DFT results

Formula & Space group & Case & Theory & Remark & Maximum zone-center phonon frequency (no LO-TO splitting) [cm⁻¹] & lab value \\
\hline
MgTi2Ir & Fm-3m & - & optPBE-vdW & without LO-TO splitting & 324 & - \\
In₃Al₂AsSb₄ & R3m, No. 160 & - & PET-OMAD-S (machine-learned potential) & without LO-TO splitting & 340 & - \\
TlHCl₂ & R-3m, No. 166 & - & LDA & without LO-TO splitting & 969 & - \\
TeSeO₆ & R-3, No. 148 & - & LDA & without LO-TO splitting & 766 & - \\
PtPdSe4 & C2/m & -0.75% biaxial strain in the (100) plane & r2SCAN+D3(BJ) & without LO-TO splitting & 237 & - \\
zinc-blende gallium antimonide & - & +4.5% shear deformation between [110] and [001] & vdW-DF-C09 & without LO-TO splitting & 226 & unstrained GaSb (zinc blende, F-43m): highest zone-centre phonon = 225.6 cm⁻¹ (Raman scattering) \\
Ga₂N & R-3m, No. 166 & - & HSE06 & without LO-TO splitting & 379 & - \\
Na2SrGeI6 & R3 & on the lattice of Na2SrSnI6 & r2SCAN & without LO-TO splitting & 143 & - \\
TiRh₂Ge₂ & I4/mmm, No. 139 & - & r2SCAN & without LO-TO splitting & 341 & - \\
Hg₃NBr₃ & Pm, No. 6 & - & PBEsol & without LO-TO splitting & 516 & - \\
KZn2BO3Cl2 & R32 & +0.75% biaxial strain in the (0001) plane & r2SCAN & without LO-TO splitting & 1256 & - \\
LaNiAs & P63/mmc & - & PBEsol & without LO-TO splitting & 239 & - \\
YGeBi & Cmcm, No. 63 & - & r2SCAN & without LO-TO splitting & 181 & - \\
GaBr2I & P-1 & at 6 GPa & HSE06+D3 & without LO-TO splitting & 329 & - \\
VIrRh & P6₃/mmc, No. 194 & - & HSE06 & without LO-TO splitting & 287 & - \\
chalcopyrite copper indium telluride & - & +1.8% shear deformation between [110] and [001] & CHGNet 0.3.0 (machine-learned potential) & without LO-TO splitting & 143 & - \\
Al₂BAs₂Sb & Imm2, No. 44 & - & PET-OMat-S+D3(BJ) (machine-learned potential) & without LO-TO splitting & 590 & - \\
In2Ga2PAs3 & Pmm2 & - & PET-OMAD-S (machine-learned potential) & without LO-TO splitting & 320 & - \\
LiRhSe₂ & P-3m1, No. 164 & - & PBEsol & without LO-TO splitting & 310 & - \\
IrPtGe & F-43m, No. 216 & - & HSE06 & without LO-TO splitting & 247 & - \\
AgPtAs & F-43m, No. 216 & - & HSE03+SOC & without LO-TO splitting & 168 & - \\
HgZn2S2Te & P3m1 & - & PBEsol & without LO-TO splitting & 317 & - \\
HfZnIn₂ & P4/mmm, No. 123 & - & PBEsol & without LO-TO splitting & 179 & - \\
Ca₂AsCl & P4/mmm, No. 123 & - & r2SCAN & without LO-TO splitting & 222 & - \\
FeCo₂AlC & P4/mmm, No. 123 & (100)-plane biaxial strain: +2% & HSE06 & doubtful: the reference from which the result counts may be unsound; without LO-TO splitting & 723 & - \\
LaZr2Ir2 & I4/mmm & - & PET-MAD-S 1.6 (machine-learned potential) & without LO-TO splitting & 222 & - \\
MgSc₂In & Fm-3m, No. 225 & - & r2SCAN & without LO-TO splitting & 258 & - \\
magnesium metatitanate (MgTiO₃) & C2/m, No. 12 & - & rigid-ion Morse (force field) & doubtful: it relaxed to a cell whose proportions differ from the given one's by over 8%; without LO-TO splitting & 815 & MgTiO3 (R-3): highest zone-centre phonon = 714 cm⁻¹ (powder, 293 K, Raman spectroscopy) \\
molybdenum diphosphide (MoP₂) & C2/m, No. 12 & - & PET-OMAD-S (machine-learned potential) & without LO-TO splitting & 455 & - \\
Ba2PdSe & R-3m & - & PBEsol & without LO-TO splitting & 120 & - \\
InAl₂As₂Bi & Pm, No. 6 & same cell size and shape as InAl₂As₂Sb & PBEsol & without LO-TO splitting & 358 & - \\
Sb4Se3 & R-3m & - & LDA & without LO-TO splitting & 190 & - \\